Computed values

At the PBE+D3(BJ) level, tetradymite-type Sb2SeTe2 (+2.25% uniaxial strain along [11-20], other dimensions held) shows a mean nearest-neighbor separation of 2.989 Å, a shortest Te–neighbor distance in the first coordination shell of 2.986 Å and a largest Te–ligand distance in the first coordination shell of 3.002 Å.

According to PBE, scandium aluminate (R32) (-1.2% uniaxial strain along [0001]) has a strain energy of 1.266 meV per atom and a uniaxial stress (+ tensile, − compressive) of -3.083 GPa.

According to LDA, PtPdGeSi (Pmn21) has an electronic density of states near the Fermi level (within about 0.2 eV) of 0.247 states/eV per atom.

According to PET-MAD-S 1.6 (machine-learned potential), LaF3 (P-3m1) (at 12 GPa) has a volume per atom of 15.3 Å3/atom. In the lab, LaF3 (P-3c1) at ambient pressure shows a volume of 13.74 Å³/atom (diffraction).

At the PBEsol level, LiZn (Pm-3m) shows an electronic density of states near the Fermi level (within about 0.2 eV) of 0.302 states/eV per atom and an average Fermi velocity of 10.78 10⁵ m/s.

At the rev-vdW-DF2 level, ZnO (P4/mmm) (remark: doubtful) shows a volume per atom of 14.4 Å3/atom. Measurements on ZnO (P63mc) find a volume of 11.90 Å³/atom (293 K, diffraction).

According to HSE06@PBE, HfSn3Se8 (P-3m1) (-1.2% biaxial strain in the (0001) plane) has a calculated VBM–CBM gap of 0.62 eV.

According to LDA, B20 CoGe (P213) has a lowest Γ-point phonon frequency excluding acoustic modes (imaginary reported as negative) of 145.5 cm^-1.

At the WC level, Hf3ZrO8 (P-4m2) shows a calculated VBM–CBM gap of 4.34 eV.

According to LDA, Y2GaAlN4 (Imma) (Imma order with 62% unlike pairs) has a volume per atom of 11.6 Å3/atom.

At the HSE06@PBE level, KLiTa2O6 (R32) (at 8 GPa) shows a calculated Eg (direct) of 4.590 eV.

At the r2SCAN level, AlAs (F-43m) (on the lattice of AlP) shows a calculated VBM–CBM gap of 1.64 eV. Experimentally, unstrained AlAs (F-43m) has a band gap of 2.17 eV (300 K).

According to RPBE+D3, corundum-type indium(III) oxide has a formation energy of -1.51 eV atom⁻¹. Experimentally, In2O3 (R-3c) has a formation enthalpy of -925.92 kJ/mol, or -1.9193 eV/atom (α, 298 K).

At the PBE+D3(BJ) level, ScSbSe3 (R3m) shows a lowest Γ-point phonon frequency excluding acoustic modes (imaginary reported as negative) of 58.25 cm^-1.

At the PBE level, iridium monosilicide (Pm-3m) shows a volume per atom of 13.6 Å3/atom. In experiments on IrSi (Pnma), the volume is 13.99 Å³/atom (diffraction).

At the r2SCAN level, Nb8As3P5 (Cm) (+3% biaxial strain in the (001) plane) shows a largest Nb–ligand distance in the first coordination shell of 2.668 Å and a relative change in the (001) interplanar spacing of -2.290 %.

According to PBE, InGaN2 (I-42d) has a crystal density of 6.410 g/cc, a mean nearest-neighbor separation of 2.031 Å, a length of lattice vector a of 4.820 Å, a length of lattice vector c of 9.480 Å and an average distance from the Ga site to its 4 nearest neighbors of 1.981 Å.

At the PET-MAD-S 1.6 (machine-learned potential) level, InSi2SbO8 (I-4m2) shows a C44 of 97.17 GPa, a ν_VRH of 0.292, a polycrystalline longitudinal sound velocity of 7.848 km/s, a polycrystalline transverse sound velocity of 4.254 km/s and a Debye temperature from elastic constants of 641.4 K.

At the WC level, Nb2VN3 (Immm) shows an electronic density of states near the Fermi level (within about 0.2 eV) of 0.591 states/eV per atom, a spin polarization near the Fermi level of 18.24 % and a largest local spin magnetic moment μ_spin of 0.844 μ_B.

At the PBE level, TaNb2C3 (Immm) (-1.2% biaxial strain in the (100) plane) shows a largest Nb–ligand distance in the first coordination shell of 2.246 Å and a relative change in the (100) interplanar spacing of 0.777 %.

According to PBEsol, Hf2ZrVN4 (Cmmm) (on the lattice of Hf2ZrNbN4) has an electronic density of states near the Fermi level (within about 0.2 eV) of 0.386 states/eV per atom, a spin polarization near the Fermi level of 6.02 % and a largest local spin magnetic moment μ_spin of 1.042 μ_B.

At the PBE level, Cs2PdI2F4 (C2/m) (+0.5% uniaxial strain along [010]) shows a strain energy of 0.030 meV per atom and a uniaxial stress (+ tensile, − compressive) of 0.104 GPa.

According to r2SCAN, ZrGeO4 (I-4m2) has a volume per atom of 12.4 Å3/atom. As measured, ZrGeO4 (I41/a) has a volume of 10.41 Å³/atom (diffraction).

According to LDA, B2NP (R3m) has a calculated VBM–CBM gap of 0.23 eV.